Calculated properties

Mo1 S8 Sn3 (R-3m); MACE-MPA-0 (machine-learned potential); volume: 23.3 Å³ per atom
Ge1 Ni3 Si1 (Cmcm); PET-OMat-S (machine-learned potential); volume: 12.5 Å³ per atom
Au1 W1 (Pm-3m); r²SCAN; volume: 16.6 Å³ per atom
Co3 Ta1 (R-3m), at p = 5 GPa; PET-OMAD-S (machine-learned potential); volume: 11.3 Å³ per atom [lab value: Co3 Ta1 (R-3m) at ambient pressure: volume = 12.21 Å³/atom (diffraction)]
CoSBr (Pmmn); rev-vdW-DF2; volume: 19.5 Å³ per atom
ordered Sn0.75Si0.25 (P3m1), -1% (0001) biaxial strain; SevenNet-0 (machine-learned potential); volume: 31.5 Å³ per atom
Ge1 N4 Si2 (Pm); PET-OMat-S (machine-learned potential); volume: 11.3 Å³ per atom
rocksalt NaCl; GGA-PBEsol; volume: 22.0 Å³ per atom [lab value: volume = 21.99 Å³/atom (293 K, diffraction)]